First-principles data

Q: What does rev-vdW-DF2 give for BN (space group P$\bar{6}$m2)?
A: The volume is 8.8 Å³ per atom.
As measured, BN (F-43m) has a volume of 5.91 Å³/atom (diffraction).

Task: estimate the PBE result for MoNi$_2$ (space group P6$_3$/mmc).
Answer: volume 12.3 Å³ per atom